We ran optB88-vdW on RbBrF6 (space group R-3m) and found that its mean atomic volume is 16.1 Å3/atom.
When InGaB2N4 (space group I-42m, #121) ([001] axis strained uniaxially by +1.6%) is calculated with DFT (PBEsol), the theoretical minimum vertical band gap is 1.814 eV.
We ran DFT (LDA) on AgCuHgGeSe4 (space group I-4, #82) (biaxially strained by +0.5% in the (100) plane) and found that its total energy per atom referenced to zero strain is 0.126 meV per atom and its average in-plane stress (tensile positive) is 0.173 GPa.
When BaLaZn4 (space group P6/mmm, #191) is calculated with DFT (PBEsol) (remark: without LO-TO splitting), the top zone-centre optical mode is 158 1/cm.
We ran optPBE-vdW on Ag2AlF5 (space group Immm, #71) and found that its electron effective mass is 0.56 mₑ.
We ran OFR2 on Ni4Mg3In5 (space group P-43m) (on the lattice of Pt4Mg3In5) and found that its density of electronic states g(E) within roughly 0.4 eV on either side of the Fermi level is 0.581 states/eV per atom.
We ran DFT (PBEsol) on Pt2Ge (space group P-62m, #189) (lattice parameters set to Ni2Ge values) and found that its density of electronic states g(E) within roughly 0.2 eV on either side of the Fermi level is 0.195 states/eV per atom.
We ran DFT (PBEsol) on Ti3Ru (space group Immm, #71) (biaxially strained by -2% in the (001) plane) (remark: without LO-TO splitting) and found that its top zone-centre optical mode is 309 1/cm.
We ran DFT (LDA) on Te4SbAs3I4 (space group Cm, #8) and found that its hole conductivity effective mass (directional harmonic mean) is 0.539 mₑ.
We ran r²SCAN+D3(BJ)-ATM on ordered Mg0.4Cd0.6S (space group Imm2, #44) (biaxially strained by +2% in the (100) plane) and found that its theoretical VBM–CBM gap is 2.04 eV.
When Ag2ZnGeS3Te (space group Cm, #8) (lattice parameters set to Ag2ZnSnS3Te values) is calculated with hybrid DFT (HSE06), the theoretical VBM–CBM gap is 0.98 eV.
When K2CuBi (space group Cmcm, #63) is calculated with PET-MAD-S 1.6 (machine-learned potential), the minimum optical phonon frequency ω_min at the Γ point (imaginary modes negative) is 12.55 1/cm.
When Cs2AgPBr6 (space group Fm-3m, #225) is calculated with DFT (PBEsol), the mean atomic volume is 30.3 Å3/atom.
We ran optB86b-vdW on MgY3N (space group Pm-3m, #221) (biaxially strained by -3% in the (001) plane) and found that its mean atomic volume is 21.8 Å3/atom.
Measurements on CoSn2 (I4/mcm) find a volume of 18.42 Å³/atom (diffraction). When CoSn2 (space group Fm-3m, #225) is calculated with LAK, the mean atomic volume is 20.2 Å3/atom.
We ran hybrid DFT (HSE06) on CuZrGe (space group I4/mmm, #139) and found that its theoretical VBM–CBM gap is 0.00 eV.